[TASK] Ga₃Al₂N₂P₃ (Cm, no. 8): mean electron effective mass = 0.23 electron masses
[SCAN] NiCO3 (R-3c) (remark: not the ground state): largest spin moment on one atom = 1.717 μB [experiment: ordered moment 1.9 μB (for Ni, at 4.5 K, by neutron diffraction, on a powder)]
[r2SCAN+rVV10] MoW2Se3Te3 (P3m1), at 1 GPa: lattice constant a = 3.413 Å, lattice constant c = 20.28 Å, density = 8.791 g/cm³, mean distance to the nearest neighbour = 2.627 Å, shortest distance from Te to its first shell of neighbours = 2.719 Å, longest distance from Te to its first shell of neighbours = 2.745 Å
[DFT (PBEsol)] Mn3Al5 (Cmmm), -0.75% biaxial strain in the (001) plane: lattice constant a = 7.475 Å, lattice constant b = 7.517 Å, lattice constant c = 3.788 Å, density = 4.677 g/cm³, mean distance to the nearest neighbour = 2.586 Å, shortest distance from Mn to its first shell of neighbours = 2.544 Å
[DFT (PBEsol)] PbCuF4 (C2/m): bulk modulus = 48 GPa
[SevenNet-0 (machine-learned potential)] ordered Cd₀.₂₅Mg₀.₇₅S₀.₆₂₅Te₀.₃₇₅ (P3m1, no. 156), (0001)-plane biaxial strain: -0.5%: volume = 28 Å³ per atom
[r2SCAN meta-GGA] CuAgC₄N₆ (Amm2, no. 38), (001)-plane biaxial strain: +1%: lattice constant a = 32.19 Å, lattice constant b = 3.525 Å, lattice constant c = 5.901 Å, density = 3.011 g/cm³, mean distance to the nearest neighbour = 1.313 Å, shortest distance from Ag to its first shell of neighbours = 2.034 Å
[PET-OMat-S (machine-learned potential)] NiSbSn (R3̄m, no. 166): formation energy = -0.1 eV per atom